Simulation summary

Within r2SCAN, Cr3ZnN (P-4m2) is found to have a theoretical density of 6.24 g/cm³, a signed distance to the hull of all other phases (positive above) of 73 meV per atom, an E$_{coh}$ of 3.65 eV atom⁻¹ and a total DOS at the Fermi energy of 0.29 per eV per atom.
Cs$_{8}$Pb$_{3}$Sn$_{2}$S$_{4}$ (P1, triclinic) was studied in r2SCAN+rVV10, where its ΔH$_{f}$ equals -0.86 eV atom⁻¹.
Ba4Ti3Si(BO3)8 (R-3c) was studied in r2SCAN+rVV10, where its rigidity modulus equals 42 GPa and its Young modulus equals 113 GPa.
the BiICl$_{2}$ (010) surface (Cmcm, orthorhombic) was studied in r2SCAN+rVV10, where its γ$_{surf}$ equals 0.14 J/m^2.
Ba2MoO4 (I4/mmm) was studied in r2SCAN+rVV10, where its mean atomic volume equals 15.5 Å³/atom.
NaNiVF7 (Imma) was studied in r2SCAN+U, where its ΔH$_{f}$ equals -2.84 eV atom⁻¹.
BaAl2O(BO3)2 (R32) was studied in HSE06, where its calculated lowest direct bandgap equals 6.45 eV. In experiments on BaAl2O(BO3)2 (R32), the optical gap is 6.19 eV.
Within diffusion Monte Carlo on cohesion (with LDA's fixed nodes, against r2SCAN), Sc$_{2}$(CN$_{2}$)$_{3}$ (scandium carbodiimide) (R$\bar{3}$c, rhombohedral) is found to have a ΔE$_{coh}$ (DMC − DFT) of -0.07 eV atom⁻¹.
Mg$_{2}$Cd$_{3}$Ge$_{5}$P$_{10}$ (I$\bar{4}$, tetragonal) (light: 520, lifetime: 1, gap: HSE06, bands: semilocal) was studied in a photovoltaic cell's simulation (drift-diffusion, with HSE06's gap and AMSET on r2SCAN's bands), where its PCE under a 520 nm laser equals 57.4 %, its open-circuit voltage under 520 nm laser illumination equals 1.61 V, its J$_{sc}$/P$_{in}$ (520 nm laser) equals 412 mA/W and its FF (laser, λ = 520 nm) equals 87 %.
Within r2SCAN+rVV10, Ta$_{2}$Se$_{5}$ (P2$_{1}$/m, monoclinic) (no spin) is found to have a calculated electronic band gap of 0.00 eV.
Within r2SCAN, SrSn$_{2}$Sb$_{2}$As$_{4}$ (P$\bar{3}$m1, trigonal) is found to have a bulk elastic modulus of 41 GPa.
Ca$_{2}$Au$_{2}$O$_{3}$ (Ibam, orthorhombic) was studied in r2SCAN, where its theoretical density equals 7.56 g/cm³, its signed distance to the hull of all other phases (positive above) equals 96 meV per atom and its E$_{coh}$ equals 4.64 eV atom⁻¹.
Within r2SCAN+rVV10, Au2RuO5 (Imma) is found to have a site magnetic moment (max.) of 0.58 μB, a μ_0M_s of 0.00 T and an energy by which FM order is favored over the best competing order of -54 meV per magnetic atom.
ZnMoN$_{2}$ (R3m, rhombohedral) was studied in HSE06, where its B (HSE06) equals 269 GPa, its elastic shear modulus μ at the HSE06 level equals 118 GPa and its HSE06 Young's modulus equals 308 GPa.
Within r2SCAN+rVV10, FeTe$_{2}$ (iron ditelluride) (C2/m, monoclinic) is found to have a theoretical density of 7.89 g/cm³, a signed distance to the hull of all other phases (positive above) of 46 meV per atom, an E$_{coh}$ of 3.37 eV atom⁻¹ and a total DOS at the Fermi energy of 0.33 per eV per atom. Experimentally, FeTe2 (Pnnm) has a density of 8.094 g/cm³ (300 K) and a cohesive energy of 3.02 eV per atom (atomization enthalpy at 298 K, from formation enthalpy).
Within r2SCAN+rVV10, the NbMoO$_{3}$BrF$_{4}$ (001) surface (P$\bar{1}$, triclinic) is found to have a γ$_{surf}$ of 0.07 J/m^2.
Al$_{9}$P (Pmm2, orthorhombic) was studied in r2SCAN, where its mean atomic volume equals 17.1 Å³/atom.
Within r2SCAN+rVV10, Cs4SiTe4 (P-43m) is found to have a calculated electronic band gap of 1.84 eV.
Within r2SCAN, SrN (C2/m) is found to have a theoretical density of 3.95 g/cm³, a signed distance to the hull of all other phases (positive above) of -11 meV per atom and an E$_{coh}$ of 3.97 eV atom⁻¹.
Within r2SCAN+rVV10, BaScAlTe$_{4}$ (I$\bar{4}$, tetragonal) is found to have a calculated electronic band gap of 1.80 eV.
CuSiO$_{3}$ (copper metasilicate) (P2$_{1}$/m, monoclinic) was studied in PBEsol+DMFT at 600 K, where its magnetic-ion share of the DMFT DOS at the gap edge where that share is smaller (0 if gapless or if a wide band sets the gap) equals 42 %.
SrCu$_{2}$(BO$_{3}$)$_{2}$ (SCBO) (I$\bar{4}$2m, tetragonal) was studied in r2SCAN+U, where its max. AM spin splitting equals 0.18 eV, its average AM spin splitting equals 0.044 eV and its energy of the lowest non-altermagnetic order relative to the lowest altermagnetic order equals 0.2 meV per magnetic atom.
Within PBEsol+DMFT at 600 K with a fixed double counting, TlCu$_{3}$Ti$_{2}$S$_{5}$ (P$\bar{6}$m2, hexagonal) (double counting: fixed, bands: pbesol, kelvin: 600) is found to have a magnetic-ion share of the DMFT DOS at the gap edge where that share is smaller (0 if gapless or if a wide band sets the gap) of 0.00 %.
GaReI$_{6}$ (P$\bar{1}$, triclinic) was studied in r2SCAN+rVV10, where its theoretical density equals 4.97 g/cm³, its signed distance to the hull of all other phases (positive above) equals 33 meV per atom and its E$_{coh}$ equals 2.74 eV atom⁻¹.